Computed values

Compound, Symmetry, System, experiment, Functional, Remark, Result
C4H8N10O8, P-1, P = 1 GPa, "C4H8N10O8 (P-1) at ambient pressure: volume = 9.79 Å³/atom (296 K, diffraction)", PET-OMat-S+D3(BJ) (machine-learned potential), -, volume per atom 9.4 Å3/atom
AlTi2NbN4, R3m, -, -, r2SCAN, -, ρ_calc 5.915 g/cm³; mean nearest-neighbour (NN) spacing 2.084 angstrom; lattice parameter a 2.957 angstrom; lattice parameter c 30.22 angstrom; ⟨d⟩ from the Al site to its 6 NNs 2.042 angstrom
Sb2STe2, C2/m, -, -, HSE06+D3(BJ), -, calculated electronic band gap 0.00 eV
TaTiNb5Pd, Immm, -, -, r2SCAN, -, DOS near EF (about ±0.2 eV) 1.259 states/eV per atom
Te2O2SeS, Pm, -, -, r2SCAN+D3(BJ), -, formation energy per atom -0.53 eV atom⁻¹
Rb2MoOCl5, I4mm, same cell size and shape as Cs2MoOCl5, -, PBEsol+DMFT, -, maximum dynamically screened moment of a d shell in the paramagnetic state 0.927 Bohr magnetons; highest instantaneous on-site magnetic moment of the d electrons 1.730 Bohr magnetons
lanthanum orthoferrite, R-3c, up-up-down-down antiferromagnetic order, "LaFeO3 (Pnma): ordered moment = 4 μB (for Fe, 290 K, neutron powder diffraction)", SOGGA, -, DOS near EF (about ±0.4 eV) 0.627 states/eV per atom; maximum local spin moment 2.507 Bohr magnetons; energy referenced to the calculation started from parallel spins 108.6 meV per Fe atom
Hf3VFe4, P4/mmm, -, -, PBEsol, -, volume per atom 14.0 Å3/atom
Au2SnP2, P-3m1, -, -, LDA, -, DOS near EF (about ±0.2 eV) 0.466 states/eV per atom
Ba2ZnAl, Imm2, -, -, PBEsol, doubtful, DOS near EF (about ±0.2 eV) 0.746 states/eV per atom
Ti3PbO, Pm-3m, same cell size and shape as Ti3SnO, -, HSE06, -, DOS near EF (about ±0.2 eV) 0.364 states/eV per atom; degree of spin polarisation around EF -9.74 %; maximum local spin moment 0.925 Bohr magnetons
Sr5N2Se2, C2/m, P = 8 GPa, -, HSE06, -, electron band mass 0.29 m₀
Zr2PtIr3Si4, P-4m2, -, -, PET-OMat-S (machine-learned potential), -, volume per atom 16.0 Å3/atom
BaSrO4, C2/m, P = 4 GPa, -, sX-LDA, -, power reflection coefficient at 589 nm 9.412 %; n(589 nm) 1.885; extinction coefficient at 589 nm 0.000; n(193 nm) 2.112; extinction coefficient at 193 nm 0.062
PbBiSe2F, P4/nmm, on the lattice of BaBiSe2F, -, SCAN+rVV10, -, absorption edge at α = 10 μm⁻¹ 1.069 eV; power reflection coefficient at 589 nm 50.65 %; n(589 nm) 2.794; extinction coefficient at 589 nm 2.873; n(193 nm) 1.020; extinction coefficient at 193 nm 1.708
ZrTaNb6, Amm2, applied [001]–[010] shear of +3.6%, -, r2SCAN+SOC, -, DOS near EF (about ±0.2 eV) 1.429 states/eV per atom
hcp Ar, P63/mmc, -, "Ar (solid, Fm-3m): band gap = 14.17 eV (exciton absorption spectrum)", MS1, -, calculated electronic band gap 9.49 eV
Al4ZrGeO10, Amm2, -, -, HSE06, -, calculated minimum vertical band gap 5.846 eV; mh* (harmonic average over directions) 1.299 m₀
La6IrO12, R-3, -, -, WC, -, magnetic moment per atom 0.16 μB per atom
CaSnC2O6, R-3, +3% biaxial strain in the (0001) plane, -, PBEsol, -, volume per atom 13.2 Å3/atom
Sr3SnTe4, Pmm2, "+2% uniaxial strain along [001], other dimensions held", -, HLE17, -, calculated electronic band gap 1.41 eV
ZnAl2B6, P6/mmm, "ordered, space group P6/mmm, 42% unlike pairs", -, HSE12s, doubtful: it includes the strain energy of another functional's geometry, total energy with respect to the P6/mmm configuration with 50% unlike-atom pairs -4.675 meV atom⁻¹
In6Te2Se3S, P3m1, -, -, TASK, -, electron band mass 0.16 m₀
Pb3SeTe2, P-3m1, -, -, optPBE-vdW, without LO-TO splitting, top zone-centre optical mode 125 1/cm
Co2GaGe, Fm-3m, -, -, BEEF-vdW, -, calculated electronic band gap 0.00 eV
In4Al3NAs6, R3m, +1.5% biaxial strain parallel to (0001), -, r2SCAN, -, volume per atom 24.6 Å3/atom
InGaP2, P3m1, "+3% (0001) biaxial strain, out-of-plane dimension fixed", -, GLLB-SC, -, mh* (harmonic average over directions) 0.228 m₀
Sr5Bi2OTe, P4/mmm, P = 4.5 GPa, -, PBEsol, -, mh* (harmonic average over directions) 0.140 m₀
ZrPtSi, P-62m, -, -, PBEsol, -, formation energy per atom -1.18 eV atom⁻¹
Ru3PtNi2, Pmma, on the lattice of Fe3PtNi2, -, HSEsol, -, calculated electronic band gap 0.00 eV
Pt4PdNi5, P4/mmm, -, -, PBEsol, -, volume per atom 12.8 Å3/atom
Hf5Ga2C3, R-3m, -1.6% biaxial strain parallel to (10-10), -, PBEsol, -, calculated electronic band gap 0.00 eV